Simulation summary

Crystal  Space group  Case  Method  Remark  Result  measured
MgBe3O4  P63mc  -  PBEsol  -  isotropic average of the lattice thermal conductivity tensor at room temperature 24.51 W/(m K); lattice thermal conductivity κ⊥ (normal to c) at room temperature 18.45 W/(m K); c-axis phonon thermal conductivity κph at room temperature 36.65 W/(m K); isotopically pure lattice thermal conductivity κ_pure at room temperature, averaged over x, y and z 24.88 W/(m K)  -
orthorhombic InGaAsSb  Pmm2, orthorhombic  -  PET-OMAD-S (machine-learned potential)  metallic, and in good metals electrons carry most of the heat; the lattice part leaves out scattering by electrons, so may be too high  isotropic average of the lattice thermal conductivity tensor at room temperature 11.60 W/(m K); isotopically pure lattice thermal conductivity κ_pure at room temperature, averaged over x, y and z 11.67 W/(m K)  -
GaAlN2  P4/mmm  -3% uniaxial strain along [100]  r2SCAN  -  isotropic average of the lattice thermal conductivity tensor at room temperature 30.34 W/(m K); lattice thermal conductivity κ⊥ (normal to c) at room temperature 33.22 W/(m K); c-axis phonon thermal conductivity κph at room temperature 24.60 W/(m K); isotopically pure lattice thermal conductivity κ_pure at room temperature, averaged over x, y and z 30.63 W/(m K)  -
trigonal Al3PSb2  P3m1, trigonal  -  PET-OMAD-S (machine-learned potential)  -  isotropic average of the lattice thermal conductivity tensor at room temperature 21.37 W/(m K); lattice thermal conductivity κ⊥ (normal to c) at room temperature 22.83 W/(m K); c-axis phonon thermal conductivity κph at room temperature 18.46 W/(m K); isotopically pure lattice thermal conductivity κ_pure at room temperature, averaged over x, y and z 21.63 W/(m K)  -
orthorhombic Hg2MgSe2Te  Cmc2_1, orthorhombic  -  r2SCAN  -  isotropic average of the lattice thermal conductivity tensor at room temperature 0.469 W/(m K); isotopically pure lattice thermal conductivity κ_pure at room temperature, averaged over x, y and z 0.474 W/(m K)  -
trigonal Li2SnF6 (lithium hexafluorostannate)  P-31m, trigonal  -  PET-MAD-S 1.6 (machine-learned potential)  -  isotropic average of the lattice thermal conductivity tensor at room temperature 4.493 W/(m K); lattice thermal conductivity κ⊥ (normal to c) at room temperature 3.979 W/(m K); c-axis phonon thermal conductivity κph at room temperature 5.520 W/(m K); isotopically pure lattice thermal conductivity κ_pure at room temperature, averaged over x, y and z 4.517 W/(m K)  -
fluorite-type strontium chloride  -  -  PBEsol  -  isotropic average of the lattice thermal conductivity tensor at room temperature 2.953 W/(m K); isotopically pure lattice thermal conductivity κ_pure at room temperature, averaged over x, y and z 2.977 W/(m K)  thermal conductivity 2.3 W/(m K) (300 K)
tetragonal B2AsSb  P-4m2, tetragonal  +3% shear strain between [100] and [001]  PET-OMat-S (machine-learned potential)  -  isotropic average of the lattice thermal conductivity tensor at room temperature 242.9 W/(m K); lattice thermal conductivity κ⊥ (normal to c) at room temperature 277.4 W/(m K); c-axis phonon thermal conductivity κph at room temperature 173.9 W/(m K); isotopically pure lattice thermal conductivity κ_pure at room temperature, averaged over x, y and z 305.1 W/(m K)  -
orthorhombic ZnSe (zinc selenide)  Pmmn, orthorhombic  -  PET-OMat-S (machine-learned potential)  -  isotropic average of the lattice thermal conductivity tensor at room temperature 3.485 W/(m K); isotopically pure lattice thermal conductivity κ_pure at room temperature, averaged over x, y and z 3.539 W/(m K)  ZnSe (cubic, F-43m): thermal conductivity 18 W/(m K) (single crystal)
TlInS2-II  R-3m  -  PET-OMAD-S (machine-learned potential)  -  isotropic average of the lattice thermal conductivity tensor at room temperature 1.317 W/(m K); lattice thermal conductivity κ⊥ (normal to c) at room temperature 1.425 W/(m K); c-axis phonon thermal conductivity κph at room temperature 1.103 W/(m K); isotopically pure lattice thermal conductivity κ_pure at room temperature, averaged over x, y and z 1.319 W/(m K)  -
tetragonal ordered Cd0.5Hg0.5S  P-4m2, tetragonal  3 + 3 superlattice  r2SCAN  -  isotropic average of the lattice thermal conductivity tensor at room temperature 1.047 W/(m K); lattice thermal conductivity κ⊥ (normal to c) at room temperature 1.251 W/(m K); c-axis phonon thermal conductivity κph at room temperature 0.638 W/(m K); isotopically pure lattice thermal conductivity κ_pure at room temperature, averaged over x, y and z 1.059 W/(m K)  -
hexagonal NbNaTe2  P-6m2, hexagonal  -  r2SCAN  -  isotropic average of the lattice thermal conductivity tensor at room temperature 3.963 W/(m K); lattice thermal conductivity κ⊥ (normal to c) at room temperature 5.114 W/(m K); c-axis phonon thermal conductivity κph at room temperature 1.661 W/(m K); isotopically pure lattice thermal conductivity κ_pure at room temperature, averaged over x, y and z 4.023 W/(m K)  -
monoclinic Si (silicon)  C2/m, monoclinic  at 2 GPa  PET-OMat-S (machine-learned potential)  -  isotropic average of the lattice thermal conductivity tensor at room temperature 56.55 W/(m K); isotopically pure lattice thermal conductivity κ_pure at room temperature, averaged over x, y and z 58.46 W/(m K)  Si (Fd-3m) at ambient pressure: thermal conductivity 150 W/(m K) (bulk)
In3Al5P6Sb2  R3m  -  r2SCAN  doubtful  isotropic average of the lattice thermal conductivity tensor at room temperature 14.55 W/(m K); lattice thermal conductivity κ⊥ (normal to c) at room temperature 19.21 W/(m K); c-axis phonon thermal conductivity κph at room temperature 5.209 W/(m K); isotopically pure lattice thermal conductivity κ_pure at room temperature, averaged over x, y and z 14.61 W/(m K)  -
trigonal CdMg2O3  P-3m1, trigonal  -  PET-OMat-S+D3(BJ) (machine-learned potential)  -  isotropic average of the lattice thermal conductivity tensor at room temperature 9.620 W/(m K); lattice thermal conductivity κ⊥ (normal to c) at room temperature 10.72 W/(m K); c-axis phonon thermal conductivity κph at room temperature 7.416 W/(m K); isotopically pure lattice thermal conductivity κ_pure at room temperature, averaged over x, y and z 9.928 W/(m K)  -
orthorhombic Ga2PN  Pmc2_1, orthorhombic  -  r2SCAN  -  isotropic average of the lattice thermal conductivity tensor at room temperature 59.37 W/(m K); isotopically pure lattice thermal conductivity κ_pure at room temperature, averaged over x, y and z 61.39 W/(m K)  -
cubic Mg2SiO4 (magnesium orthosilicate)  Fd-3m, cubic  -3% uniaxial strain along [111]  PET-MAD-S 1.6 (machine-learned potential)  -  isotropic average of the lattice thermal conductivity tensor at room temperature 34.30 W/(m K); lattice thermal conductivity κ⊥ (normal to c) at room temperature 33.43 W/(m K); c-axis phonon thermal conductivity κph at room temperature 36.05 W/(m K); isotopically pure lattice thermal conductivity κ_pure at room temperature, averaged over x, y and z 35.40 W/(m K)  unstrained Mg2SiO4 (forsterite, Pnma): thermal conductivity 5.12 W/(m K) (average over directions), thermal conductivity 3.35 W/(m K) (298 K, substrate ceramic), thermal conductivity 5.06 W/(m K) (293 K)
GaBNP  P3m1  -3.6% biaxial strain in the (0001) plane  PET-OMat-S (machine-learned potential)  -  isotropic average of the lattice thermal conductivity tensor at room temperature 146.1 W/(m K); lattice thermal conductivity κ⊥ (normal to c) at room temperature 177.8 W/(m K); c-axis phonon thermal conductivity κph at room temperature 82.45 W/(m K); isotopically pure lattice thermal conductivity κ_pure at room temperature, averaged over x, y and z 157.7 W/(m K)  -
GaAl3N4  P-4m2  -1% biaxial strain in the (100) plane  PET-OMat-S (machine-learned potential)  -  isotropic average of the lattice thermal conductivity tensor at room temperature 116.4 W/(m K); lattice thermal conductivity κ⊥ (normal to c) at room temperature 141.7 W/(m K); c-axis phonon thermal conductivity κph at room temperature 65.74 W/(m K); isotopically pure lattice thermal conductivity κ_pure at room temperature, averaged over x, y and z 120.9 W/(m K)  -
tetragonal Zn2MgSSe2  I-4m2, tetragonal  -  r2SCAN  -  isotropic average of the lattice thermal conductivity tensor at room temperature 13.38 W/(m K); lattice thermal conductivity κ⊥ (normal to c) at room temperature 14.96 W/(m K); isotopically pure lattice thermal conductivity κ_pure at room temperature, averaged over x, y and z 14.05 W/(m K)  -
Ga5As2Sb3  I-4m2  -  PET-OMAD-S (machine-learned potential)  -  isotropic average of the lattice thermal conductivity tensor at room temperature 14.65 W/(m K); lattice thermal conductivity κ⊥ (normal to c) at room temperature 16.48 W/(m K); isotopically pure lattice thermal conductivity κ_pure at room temperature, averaged over x, y and z 14.86 W/(m K)  -
monoclinic MgCN2 (magnesium cyanamide)  C2/m, monoclinic  -  r2SCAN  doubtful: two programs disagree under PBEsol  isotropic average of the lattice thermal conductivity tensor at room temperature 29.39 W/(m K); isotopically pure lattice thermal conductivity κ_pure at room temperature, averaged over x, y and z 30.44 W/(m K)  -
GaAs (gallium arsenide)  -  -  r2SCAN  -  isotropic average of the lattice thermal conductivity tensor at room temperature 44.05 W/(m K); isotopically pure lattice thermal conductivity κ_pure at room temperature, averaged over x, y and z 45.20 W/(m K)  thermal conductivity 46 W/(m K) (typical value)
SrCdC2N4  P2/m  -  r2SCAN  -  isotropic average of the lattice thermal conductivity tensor at room temperature 2.987 W/(m K); isotopically pure lattice thermal conductivity κ_pure at room temperature, averaged over x, y and z 2.992 W/(m K)  -